| Formula | Symmetry | Case | Method | Remark | EA [eV] | experiment |
|---|---|---|---|---|---|---|
| Se3TeW2 | Pmc21, No. 26 | 2D slab, 2 ML | r2SCAN | doubtful | 4.22 | - |
| beta-GaSe | P63/mmc | sheet, 2 layers | PBE+D3(BJ)+SOC | - | 3.93 | GaSe (phase not stated): electron affinity 3.35 eV |
| rocksalt MgS(001) surface | Fm-3m, No. 225 | film thickness 7.8 Å | PBE | - | 2.82 | - |
| AlGaNP(11-20) surface | P3m1, No. 156 | film thickness 10.6 Å | PBE | - | 4.64 | - |
| SSeZr | P-3m1, No. 164 | 2D slab, 1L | PBE | doubtful | 5.59 | - |
| Sb4Se3Te3 | Cm | sheet, 2 layers | PBE+D3(BJ) | doubtful | 4.32 | - |
| BaCP2(10-10) surface | R-3m, No. 166 | film thickness 4.5 Å | HSE06@PBE | - | 2.73 | - |
| tetragonal SiS2 | I-42d | (110) surface, 11.7 Å film | PBE | - | 4.28 | - |
| As2Pd(001) surface | Pa-3, No. 205 | film thickness 6.0 Å | PBEsol | - | 4.82 | - |
| diamond cubic Si(110) surface | - | H-capped slab of thickness 15.4 Å | PBEsol | - | 3.86 | - |
| BiGa | - | (110)-oriented film, ca. 9 Å thick, outermost bismuth exchanged for antimony | PBE | - | 3.87 | - |
| AsGe2P | - | 2D slab | r2SCAN | - | 3.90 | - |
| InKTe2(101) surface | I4/mcm, No. 140 | film thickness 5.7 Å | rSCAN | - | 2.64 | - |
| α-LiAlO2 | R-3m | (11-20) surface, 4.2 Å film | r2SCAN | - | 2.43 | - |
| Mo2S3Se | - | 2D slab | PBEsol | - | 4.03 | - |
| CaSiSr(010) surface | Pnma, No. 62 | film thickness 9.8 Å | PBE+D4 | - | 2.54 | - |
| KF | Fm-3m | (110) surface, 20.6 Å film | LDA | - | 1.03 | - |
| α-quartz GeO2 | P3121 | (0001) surface, 17.1 Å film | PBEsol | - | 5.14 | - |
| Na2O2Pb(010) surface | P212121, No. 19 | film thickness 10.1 Å | PBEsol | - | 1.83 | - |
| MoS6W2 | - | neutral S-site vacancy (next to 3 W) in a sheet, 27-site supercell | r2SCAN | - | 4.55 | - |
| AlB3Ga2N6(010) surface | Cm, No. 8 | film thickness 4.3 Å | HSE03 | - | 3.87 | - |
| WS2 | P63/mmc | sheet, 1 layer | PBE+D3(BJ) | - | 3.73 | WS2 (R3m): electron affinity 3.62 eV (film, 1 layer, inverse photoemission with UPS) |
| InGaNAs | P3m1 | (11-20) surface, 7.6 Å film | LDA | - | 4.88 | - |
| GaN2Sc(11-20) surface | P3m1, No. 156 | film thickness 8.4 Å | HSE03 | - | 2.21 | - |
| F4Pb | I4/mmm, No. 139 | 2D slab, 1L | PBE0@PBE | - | 7.18 | - |
| AuGaTe2(11-20) surface | P3m1, No. 156 | film thickness 8.8 Å | LDA | - | 4.49 | - |
| orthorhombic GeS | - | 2D slab, 2 ML | r2SCAN+rVV10 | - | 3.46 | GeS (Pnma): electron affinity 4.11 eV (photoemission ionisation energy minus band gap) |
| w-AlN(10-10) surface | - | film thickness 5.4 Å | HSEsol | - | 2.88 | AlN (P63mc): electron affinity 1.9 eV |
| MoO6W | Pmn21, No. 31 | 2D slab, 2 ML | rev-vdW-DF2 | - | 7.81 | - |
| chalcopyrite CuGaSe2(110) surface | - | film thickness 10.0 Å | HSE06+D3(BJ) | - | 3.98 | CuGaSe2 (I-42d): electron affinity 4 eV |
| Sc4AlInN6 | Cmmm | (010) surface, 6.7 Å film | PBE | - | 2.70 | - |
| CuPt-type AsGa2Sb(11-20) surface | - | film thickness 4.2 Å | r2SCAN | - | 3.81 | - |